Formula & Space group & Case & Theory & Calculated min. direct gap [eV] & experiment \\
\hline
ordered Hf$_{0.5}$Zr$_{0.5}$O$_2$ & P$\bar{4}$m2 & +1% biaxial strain in the (001) plane & DFT-PBE & 4.182 & - \\
cubic CsPbBr3 & Pm-3m & -2.4% uniaxial strain along [111] & DFT (LDA) & 1.049 & - \\
rock-salt GeSe & Fm$\bar{3}$m & - & r²SCAN+rVV10 & 0.172 & GeSe (Pnma): smallest direct gap = 1.15 eV (single crystal, room-temperature absorption) \\
Hg$_3$Zn$_3$S$_5$Se & P3m1 & -2% biaxial strain in the (0001) plane & DFT-HSE06 & 0.421 & - \\
Rb6PbO5 & I4mm & - & DFT-PBE & 1.295 & - \\
HfGeO$_4$ & P$\bar{4}$m2 & - & mBJ & 2.509 & - \\
wurtzite AlN & - & - & DFT-PBEsol & 4.112 & band gap = 6.3 eV (hexagonal) \\
cubic SrTiO3 & Pm-3m & +2% uniaxial strain along [110] & GW (G0W0@PBE) & 3.522 & unstrained SrTiO3 (cubic perovskite, Pm-3m): smallest direct gap = 3.75 eV \\
CSi2O6 & C2 & - & DFT (LDA) & 6.438 & - \\
LiZnPTe$_4$ & I$\bar{4}$ & - & DFT-HSE06 & 1.804 & - \\
ordered CdS$_{0.25}$Se$_{0.25}$Te$_{0.5}$ & P3m1 & +2% uniaxial strain along [0001], other dimensions held & DFT-r2SCAN & 0.489 & - \\
WMoO6 & - & sheet, +1.6% biaxial strain in its plane & DFT-HSE06 & 1.771 & - \\